Computed values

compound  space group  experiment  functional  result
trigonal SrMn2Sb2  P-3m1  -  r²SCAN+rVV10  ΔE_f -0.66 eV atom⁻¹
BaVCl3  P21/m  -  r²SCAN+U  atomic volume 25.9 Å³ per atom
tetragonal Rb2CuSbBr6  I4/m  -  HSEsol  ΔE_f -1.12 eV atom⁻¹
rhombohedral CdGa4Sb4Se  R3m  -  r²SCAN+rVV10  ΔE_f -0.30 eV atom⁻¹
VF2  Pa-3  VF2 (P42/mnm): volume = 12.44 Å³/atom (diffraction)  PBE  atomic volume 11.6 Å³ per atom
hexagonal potassium phosphide  P63/mmc  -  r²SCAN+rVV10  ρ_calc 1.80 g/cm^3; E_coh 1.94 eV atom⁻¹
triclinic LiCo2CrO4  P-1  -  r²SCAN+U  ρ_calc 5.44 g/cm^3
orthorhombic Li5TaS4Cl2  Amm2  -  HSE06  calculated bandgap 3.37 eV
monoclinic Mg2ScOsO6  C2/m  -  r2SCAN  ρ_calc 5.48 g/cm^3; E_coh 5.71 eV atom⁻¹
rhombohedral Ce2Mn2Co15  R-3m  -  r2SCAN  ρ_calc 8.58 g/cm^3; E_coh 4.56 eV atom⁻¹; Fermi-level density of states 0.76 per eV per atom
Li15Mg2Si3  R-3m  -  PBE  atomic volume 16.4 Å³ per atom
trigonal TlAs2O6  P-31m  -  HSE06  calculated E_g (direct) 2.50 eV